Calculated properties

* AgNa$_3$S$_2$Se$_6$Y$_4$ (P3m1): DFT-r2SCAN volume 25 Å³ per atom
* CuPt$_2$ (P$\bar{3}$m1): r²SCAN+D4 volume 14 Å³ per atom
* Cu$_2$N$_2$Se$_2$ThU (Pmma): DFT-HSE06 volume 18 Å³ per atom
* CsHf$_6$N$_7$O$_2$ (C2/m): r²SCAN+rVV10 volume 17 Å³ per atom
* As$_{16}$Ge$_8$SrZn$_7$ (P$\bar{4}$): DFT-HSE06 volume 24 Å³ per atom
* As$_3$B$_2$S$_2$ (P3): r²SCAN+rVV10 volume 20 Å³ per atom
* AsGe$_8$Sb$_2$Te$_5$Zr$_8$ (Cmm2): DFT-r2SCAN volume 21 Å³ per atom
* Cd$_3$Ti (P$\bar{6}$m2): r²SCAN+rVV10 volume 20 Å³ per atom
* sodium metabismuthate (C2/m): r²SCAN+rVV10 volume 15 Å³ per atom; vs experiment: NaBiO3 (R-3): volume 14.30 Å³/atom (diffraction)
* As$_3$LiSi$_3$ (P6$_3$/m): r²SCAN+rVV10 volume 24 Å³ per atom
* BeGe$_{16}$Mg$_{15}$PSb$_{31}$ (P1): HSEsol volume 30 Å³ per atom
* BiCa$_6$Cu$_5$LiP$_5$ (P$\bar{6}$2m): r²SCANh volume 20 Å³ per atom
* CuNi$_4$Si$_7$Zn (Imma): DFT-r2SCAN volume 13 Å³ per atom
* Ag$_2$GeS$_3$ (Cc): r²SCAN+rVV10 volume 21 Å³ per atom; vs experiment: Ag2GeS3 (Cmc21): volume 22.06 Å³/atom (diffraction)
* NiSn$_3$ (Cmce): DFT-r2SCAN volume 21 Å³ per atom
* Tl3Ta3O10 (I41/amd): DFT-r2SCAN volume 14 Å³ per atom
* GeRhTe (P2$_1$/c): r²SCAN+rVV10 volume 20 Å³ per atom
* HgPdTe$_{18}$Zn$_{17}$ (Pmn2$_1$): DFT-r2SCAN volume 28 Å³ per atom
* Mn$_3$Mo$_2$N$_6$Ni (R3m): DFT-r2SCAN volume 10 Å³ per atom
* Cs$_{24}$Sb$_2$Sn$_7$Te$_{23}$ (P1), NM calculation: HSEsol volume 46 Å³ per atom
* NiBe (Pm-3m), no spin: DFT-r2SCAN volume 9 Å³ per atom
* Hf3CO (R3m): DFT-r2SCAN volume 14 Å³ per atom
* CaNa$_2$Pd$_2$ (I4/mmm): DFT-r2SCAN volume 23 Å³ per atom
* V$_7$CH$_3$Se$_{14}$ (P3): r²SCAN+rVV10 volume 20 Å³ per atom
* IrSSb (Pca2$_1$): r²SCAN+rVV10 volume 19 Å³ per atom; vs experiment: volume 18.23 Å³/atom (diffraction)
* Ni$_3$Si$_2$ (Pnma): DFT-r2SCAN volume 12 Å³ per atom
* As$_2$NiS$_2$Sr$_3$ (Cmcm): DFT-r2SCAN volume 30 Å³ per atom
* Cu$_3$K$_3$P$_2$ (R$\bar{3}$m): DFT-r2SCAN volume 23 Å³ per atom; vs experiment: volume 23.53 Å³/atom (diffraction)
* HfO$_3$Tl$_2$ (Pnma): DFT-r2SCAN volume 22 Å³ per atom
* SrCo2O4 (Pmmn): DFT-HSE06 volume 11 Å³ per atom
* LiSiY (P4/nmm): vdW-DF-cx volume 20 Å³ per atom
* Li2NbNi5Sb2 (I4/mmm): DFT-r2SCAN volume 15 Å³ per atom